In experiments on Al2TbGe2 (P-3m1), the volume is 20.72 Å³/atom (diffraction).
Task: estimate the r2SCAN meta-GGA result for Al2TbGe2 (P-3m1).
Answer: cell volume per atom 21 Å^3/atom